Computed values

We ran PBE+D3(BJ) on Ge2S3Te (P3m1) and found that its density of states within about 0.2 eV of the Fermi energy is 0.364 states/eV per atom. We ran DFT-PBE on Ga2AsSb (P-4m2) (at 2 GPa) and found that its density of states within about 0.2 eV of the Fermi energy is 0.384 states/eV per atom. We ran r²SCAN+rVV10 on WHfS4 (P3m1) and found that its density of states within about 0.2 eV of the Fermi energy is 0.251 states/eV per atom. We ran DFT-r2SCAN on CoNiSn2 (Pmm2) (+2.4% uniaxial strain along [100]) and found that its density of states within about 0.2 eV of the Fermi energy is 0.324 states/eV per atom, its ⟨vF⟩ is 4.393 10⁵ m/s, its spin polarization near the Fermi level is 20.31 % and its maximum site-projected spin moment is 1.327 μB. When Mn2STe (P-6m2) (+3.6% shear strain between [11-20] and [0001]) is calculated with DFT (LDA) (remark: doubtful), the density of states within about 0.2 eV of the Fermi energy is 0.242 states/eV per atom. We ran DFT-PBEsol on Pb2SrIrO6 (Fm-3m) (at 3 GPa) and found that its density of states within about 0.2 eV of the Fermi energy is 0.552 states/eV per atom. We ran DFT-PBE on TiWAl (Fmm2) (-2.4% uniaxial strain along [010]) and found that its density of states within about 0.2 eV of the Fermi energy is 0.853 states/eV per atom, its E_strain is 7.140 meV per atom and its uniaxial stress (tension positive) is -5.745 GPa. We ran DFT (LDA) on Hf2TaC3 (P-3m1) and found that its density of states within about 0.2 eV of the Fermi energy is 0.233 states/eV per atom. We ran DFT-PBE on MnFeCo3Ni3 (R-3m) and found that its density of states within about 0.2 eV of the Fermi energy is 1.138 states/eV per atom, its spin polarization near the Fermi level is -16.09 % and its maximum site-projected spin moment is 2.743 μB. We ran DFT-r2SCAN on TaTiC2 (P4/mmm) and found that its density of states within about 0.2 eV of the Fermi energy is 0.276 states/eV per atom and its ⟨vF⟩ is 7.499 10⁵ m/s. When SrScSn2Si2 (Amm2) (-1.5% biaxial strain in the (001) plane) is calculated with DFT-PBE, the density of states within about 0.2 eV of the Fermi energy is 0.452 states/eV per atom. We ran DFT (LDA) on YAgSb2 (P4/nmm) and found that its density of states within about 0.2 eV of the Fermi energy is 0.282 states/eV per atom. We ran DFT-PBE on Ni4Si3Ge (Pm) (-2.25% biaxial strain in the (001) plane, other dimensions held) and found that its density of states within about 0.2 eV of the Fermi energy is 0.297 states/eV per atom, its E_strain is 16.06 meV per atom and its average in-plane stress (σxx + σyy)/2 (tensile > 0) is -9.547 GPa. We ran DFT-PBE on InGaPSb (P3m1) (-1.6% biaxial strain in the (0001) plane) and found that its density of states within about 0.2 eV of the Fermi energy is 0.201 states/eV per atom, its ⟨vF⟩ is 3.543 10⁵ m/s, its E_strain is 4.427 meV per atom and its average in-plane stress (σxx + σyy)/2 (tensile > 0) is -1.478 GPa. When Cd4ZnO5 (R-3m) is calculated with PW91 (remark: doubtful), the density of states within about 0.2 eV of the Fermi energy is 0.025 states/eV per atom. When SrYIr4C4 (F222) (at 8 GPa) is calculated with DFT-PBE, the density of states within about 0.2 eV of the Fermi energy is 0.391 states/eV per atom. We ran optB88-vdW on Hf2CSi (Pmmn) (at 3 GPa) and found that its density of states within about 0.2 eV of the Fermi energy is 0.225 states/eV per atom. Measurements on TiC (Fm-3m) find a melting point of 3340 K. When rocksalt titanium carbide is calculated with DFT-r2SCAN, the density of states within about 0.2 eV of the Fermi energy is 0.129 states/eV per atom and the melting point is 3286 K. We ran DFT-PBE on YSc2Al2P5 (R3m) and found that its density of states within about 0.2 eV of the Fermi energy is 0.152 states/eV per atom. We ran DFT-PBE on PbTi2NbO6 (P4/mmm) and found that its density of states within about 0.2 eV of the Fermi energy is 0.727 states/eV per atom. When MnP-type nickel monosilicide (Pnma) is calculated with DFT-r2SCAN (remark: doubtful: the k-mesh, or the interpolation on it, may be too coarse), the density of states within about 0.2 eV of the Fermi energy is 0.253 states/eV per atom. We ran DFT-r2SCAN on Pt2Ni2GeSi3 (P4mm) (-2% biaxial strain in the (001) plane) and found that its density of states within about 0.2 eV of the Fermi energy is 0.283 states/eV per atom. We ran PW91 on TiNbAlC (P-6m2) (+1% biaxial strain in the (0001) plane) and found that its density of states within about 0.2 eV of the Fermi energy is 0.363 states/eV per atom. When AgCu2Ga (P4/mmm) is calculated with r²SCAN+D4, the density of states within about 0.2 eV of the Fermi energy is 0.250 states/eV per atom and the ⟨vF⟩ is 11.03 10⁵ m/s.